First-principles data

SCAN gives ZrHfCN (Cm) a calculated bandgap energy of 0.00 eV. BLYP gives aluminium nitride a calculated bandgap energy of 4.19 eV. As measured, it has a band gap of 6.2 eV (wurtzite, 298 K). HSE06@PBE gives calcite-type indium(III) borate a calculated bandgap energy of 4.30 eV. As measured, InBO3 (R-3c) has a band gap of 5.3 eV (calcite type, powder). GW (G0W0 from LDA) gives zinc-blende GaN (F-43m) (+3% biaxial strain in the (001) plane, other dimensions held) a calculated bandgap energy of 2.44 eV. In experiments on unstrained GaN (β, F-43m), the band gap is 3.23 eV (300 K, direct). PBE gives PtAg₂ (No. 225) a calculated bandgap energy of 0.00 eV. GW (G0W0 from PBE) predicts that KNaSbNbO₆ (No. 216) ((110) in-plane biaxial strain of +1.5%) has a calculated bandgap energy of 3.49 eV. r2SCAN gives FeMoPSb (No. 6) a calculated bandgap energy of 0.00 eV. PBE0@PBE predicts that Na₂SO (No. 157) ((0001) in-plane biaxial strain of -1%) has a calculated bandgap energy of 3.11 eV. HSE06 gives tetragonal Ruddlesden-Popper Sr₃Hf₂O₇ (at a pressure of 1.5 GPa) a calculated bandgap energy of 5.24 eV. HSE03 gives Pb₂TiHfO₆ (No. 38) (at a pressure of 6 GPa) a calculated bandgap energy of 3.14 eV. PBE0@PBE predicts that GaAl₃PAs₃ (No. 8) (-0.8% uniaxial strain parallel to [010]) has a calculated bandgap energy of 2.69 eV. GW (G0W0 from PBE) gives BC8 carbon ((110) in-plane biaxial strain of +2.4%) a calculated bandgap energy of 3.72 eV. When unstrained C (phase not stated) is measured, the band gap is 5.5 eV (indirect). GW (G0W0 from PBE) gives magnesium silicon nitride (No. 156) a calculated bandgap energy of 2.81 eV. When MgSiN2 (wurtzite-type superstructure, orthorhombic, Pna21) is measured, the band gap is 5.6 eV (powder, X-ray absorption and emission spectroscopy). HSE06 predicts that zirconium titanate (No. 51) ((001) in-plane biaxial strain of -1.5%) has a calculated bandgap energy of 3.71 eV. In the lab, unstrained ZrTiO4 (alloy, Pbcn) shows a band gap of 3.65 eV (diffuse reflectance at room temperature). GW (G0W0 from PBE) gives aluminum orthoniobate (No. 65) (+3% uniaxial strain parallel to [001]) a calculated bandgap energy of 3.16 eV. revPBE gives AuBO₂ (No. 166) a calculated bandgap energy of 0.00 eV. LDA predicts that Cd₂I₃Cl (No. 166) ((0001) in-plane biaxial strain of +1.6%) has a calculated bandgap energy of 1.69 eV. PBEsol gives Ge₃Si₂ (No. 160) ((100)-plane biaxial strain: +3%, cell clamped out of plane) a calculated bandgap energy of 0.00 eV. Experiment gives Si0.4Ge0.6 (alloy, amorphous) an optical gap of 1.53 eV (film, hydrogenated (about 10 at.% H), E04 gap (absorption 10^4 cm-1), photothermal deflection spectroscopy). PBE+D3(BJ) gives Mg₃CdZn₂O₆ (No. 156) (at a pressure of 7.5 GPa) a calculated bandgap energy of 1.74 eV. SCAN gives AgInS2 (R-3m) a calculated bandgap energy of 0.28 eV. Experimentally, AgInS2 (phase not stated) has a band gap of 1.9 eV (300 K, thermal gap). r2SCAN predicts that NaSr₂SiBr (No. 99) (fixed NaSr₂SiI cell) has a calculated bandgap energy of 0.00 eV. HSE03 predicts that Hf3GeO8 (P-4m2) (at 12 GPa) has a calculated bandgap energy of 2.46 eV. PBE0@PBE gives InTaO4 (Cmmm) (+2% biaxial strain in the (100) plane, other dimensions held) a calculated bandgap energy of 4.92 eV. GW (G0W0 from PBE) gives Sc₂InAlN₄ (No. 10) ((001) in-plane biaxial strain of -0.5%) a calculated bandgap energy of 2.54 eV.